Al2CoRh (space group P4/mmm), +0.75% [100] uniaxial strain by MACE-MPA-0 (machine-learned potential) -> minimum optical phonon frequency ω_min at the Γ point (imaginary modes negative) 161.9 cm⁻¹
rock-salt PbTe (space group Fm-3m), +1% biaxial strain in the (001) plane by PBE0 -> computed energy band gap 1.8 eV [lab value: unstrained PbTe (rock salt, Fm-3m): band gap 0.19 eV (4 K, earlier experiment)]
Pt3S2Se4 (space group P3m1), under biaxial strain of +1.5% in the (0001) plane by PBEsol -> computed energy band gap 0.0 eV
cubic perovskite BaMoO3 (space group Pm-3m), at 15 GPa by PET-MAD-S 1.6 (machine-learned potential) -> volume 12 Å³/atom